compound & symmetry & case & functional & remark & computed band gap [eV] & measured \\
\hline
ordered Ga0.25Al0.75P & P3m1 & at the lattice parameters of GaAl3As4 & DD-PBE0 & - & 2.18 & - \\
lead metavanadate & C222 & - & HISS & - & 4.24 & PbV2O6 (Pnma): band gap 2.6 eV \\
Al3RhRu2 & Cmmm & at the lattice parameters of Ru2NiAl3 & HISS & - & 0.00 & - \\
GaCa2Sr & P4/mmm & - & HSE12s & - & 0.00 & - \\
Cs2GeCl5Br & I4mm & - & HSE06 & - & 3.24 & - \\
PtTeS & P3m1 & - & LDA & - & 0.00 & - \\
GaLa2SbTe6 & Cm & - & LDA & doubtful: this method may have relaxed the cell to another structure than the given one & 0.29 & - \\
Cs3RbAu2As2 & Pm & - & r2SCAN+SOC & - & 0.99 & - \\
Ta4CN & I-4m2 & - & PBEsol & - & 0.00 & - \\
C49 hafnium digermanide & - & -2% [001] uniaxial strain & HSE06 & - & 0.00 & unstrained HfGe2 (Cmcm): band gap 0 eV (a metal, no gap) \\
Cd2HgCu2S5 & R3m & - & HISS & - & 0.00 & - \\
PbLaO2Br & I4mm & +2% (001) biaxial strain & r2SCANh & - & 3.83 & - \\
Ga2ScYN4 & P4mm & at the lattice parameters of YScIn2N4 & LC-ωPBE & doubtful: this method may have relaxed the cell to another structure than the given one & 6.83 & - \\
ordered Zn0.4Cd0.6S0.2Se0.8 & Imm2 & - & HSE06 & - & 1.83 & - \\
magnesium cyanamide & R-3m & +1% (11-20) biaxial strain & PBE0 & - & 5.68 & - \\
rubidium hexafluoroiridate(V) & R-3m & - & HSE06 & - & 1.91 & - \\
MnPbCs2Br6 & P-3m1 & - & r2SCANh & - & 4.38 & - \\
ZnHg2Be3Se6 & P3m1 & - & LC-ωPBE & - & 5.64 & - \\
ordered Al0.25Ga0.75Te0.25Se0.5S0.25 & Pm & - & HISS+SOC & - & 1.82 & - \\
CuLaSi3 & Fmm2 & - & HSE03 & - & 0.00 & - \\
ordered Mg0.5Cd0.5S0.5Se0.5 & P3m1 & - & evGW0@r2SCAN & - & 2.59 & - \\
ZrSn2O6 & P-31m & - & evGW0@PBEsol & - & 5.05 & - \\
Mo2GaC MAX phase & P63/mmc & +1% biaxial strain in the (0001) plane & r2SCAN+rVV10 & - & 0.00 & unstrained Mo2GaC (MAX phase, P63/mmc): band gap 0 eV (a metal, no gap) \\
ordered AlP0.5As0.5 & R-3m & +1.6% (0001) biaxial strain & HSE06 & - & 0.00 & - \\
BaBi2O6 & P-31m & - & HSE06 & - & 2.91 & optical gap 1.93 eV (diffuse reflectance) \\
Ti3Au & P4/mmm & +2% biaxial strain in the (001) plane, other dimensions held & HSE06 & - & 0.00 & unstrained Ti3Au (A15, Pm-3n): band gap 0 eV (a metal, no gap) \\
CdMg2O3 & Pmmm & - & r2SCAN & - & 1.82 & - \\
Be2MgS3 & Cc & - & HSE06 & - & 4.13 & - \\
AlGa3N3P & R3m & +2% (0001) biaxial strain & r2SCAN+SOC & - & 0.54 & - \\
Cu2InYO4 & P-3m1 & (1,1) superlattice & PBEsol & - & 0.62 & - \\
Sc2FeCuCo4C2 & I4/mmm & at 8 GPa & HSE06 & - & 0.00 & - \\
PtCoCa2N & P4/mmm & - & HSE06 & - & 0.00 & - \\